Computed values

Lu3Ge4 [Cmcm] by r2SCAN => formation energy per atom -0.76 eV/atom
Y4Si2Te9 [C2/m, #12] by r²SCAN+rVV10 => formation energy per atom -1.16 eV/atom
MnFeO4H2 [Fdd2, #43] by r²SCAN+U => theoretical VBM–CBM gap 1.54 eV
LuTaO4 [P21], compare: structure by RPBE => V_RPBE 11.90 Å³ per atom, E_form (GGA-RPBE) -2.949 eV/atom; vs experiment: LuTaO4 (P2/c): volume 11.92 Å³/atom (diffraction)